- LaYAl$_{2}$O$_{6}$ (R32), under biaxial strain of -3% in the (10$\bar{1}$0) plane: PBEsol volume 10.0 Å³ per atom
- Cu$_{3}$AgBr$_{4}$ (P$\bar{4}$3m), under biaxial strain of -2% in the (001) plane: CHGNet 0.3.0+D3(BJ) (machine-learned potential) volume 23.7 Å³ per atom
- CaAl2 (P6/mmm), started as P6/mmm: vdW-DF-cx volume 22.2 Å³ per atom [experiment: CaAl2 (Fd-3m): volume 21.49 Å³/atom (diffraction)]
- Ga$_{6}$P$_{2}$AsSb$_{3}$ (Pmm2): PBEsol volume 24.5 Å³ per atom
- Ta2O5 (Pmm2), +1% biaxial strain in the (001) plane: PBEsol volume 12.6 Å³ per atom [experiment: unstrained Ta2O5 (Pmmm): volume 12.73 Å³/atom (diffraction)]
- CSi$_{2}$O$_{6}$ (C2): PBE volume 10.7 Å³ per atom
- YSc2In3N6 (P3m1), +2% biaxial strain in the (0001) plane: PET-MAD-S 1.6 (machine-learned potential) volume 12.8 Å³ per atom
- TiCoCu$_{2}$ (P4mm), at a pressure of 3 GPa: EAM (force field) (remark: doubtful: it relaxed to a cell whose proportions differ from the given one's by over 8%) volume 12.9 Å³ per atom
- ordered PbS0.25Se0.25Te0.5 (No. 10): PBE volume 31.8 Å³ per atom
- niobium monoxide (NbO) (Pm$\bar{3}$m), under biaxial strain of -1% in the (001) plane: PBEsol volume 12.1 Å³ per atom [experiment: unstrained NbO (Pm-3m): volume 12.44 Å³/atom (diffraction)]
- InGaAlP3 (P3m1), -1% biaxial strain in the (0001) plane: PBEsol volume 21.6 Å³ per atom
- InAlO$_{3}$ (P6$_{3}$/mmc), under biaxial strain of -1.5% in the (0001) plane: PBEsol volume 10.8 Å³ per atom
- Sr$_{2}$HfSnO$_{6}$ (P4/mmm), at a pressure of 7.5 GPa: PBEsol volume 13.0 Å³ per atom
- ordered Sn$_{0.5}$Ge$_{0.5}$S (R$\bar{3}$m): r2SCAN volume 22.0 Å³ per atom
- TaSi$_{5}$Ge$_{6}$ (P$\bar{4}$m2), at a pressure of 2 GPa: vdW-DF volume 23.3 Å³ per atom
- Li3In (Fm-3m): PET-OMat-S (machine-learned potential) volume 18.2 Å³ per atom